Ag1 Br2 Na1 in R-3m, I_Br defect, 1/14 substitution by PBE (remark: doubtful: it includes the strain energy of another functional's geometry) → energy of substitution 0.43 eV
B3 BeS by GW (G₀W₀@PBE) → computed band-gap energy 4.37 eV; vs lab value: band gap 5.5 eV
Al1 In1 N3 Y1 in P3m1, Zn_Al defect, 1/9 substitution by PBE → lattice parameter a 3.279 Å, c lattice constant 7.845 Å, average bond length at the dopant site (6 nearest neighbors) 2.304 Å, volume change per atom 0.683 %
L12 MnNi3 in Pm-3m, neutral Ni_Mn defect, Ni-rich limit, 32-atom supercell by PBE → formation energy 0.27 eV
Ga3 In3 Se4 Te2 in Cm, 2D form, thickness of 2 layers by revPBE+D3(BJ) → electron effective mass 0.15 m0
anatase HfO2 in I41/amd, Pd substituting for Hf, under -0.5% of biaxial strain in the (001) plane, 1 in 10 by PBE0@PBE → computed energy of the lowest unoccupied state relative to the highest occupied state 4.330 eV
orthorhombic SnSe in Pnma, 2D form, thickness of 2 layers by LDA → ionization potential 4.61 eV; vs lab value: SnSe (orthorhombic (GeS-type, Pnma)): ionisation energy 4.92 eV ((100) face, XPS secondary cut-off)
C1 Ge7 in C2/m, neutral C_i defect, C-rich limit, 32-atom supercell by PBE (remark: doubtful: it includes the strain energy of another functional's geometry) → formation energy 2.94 eV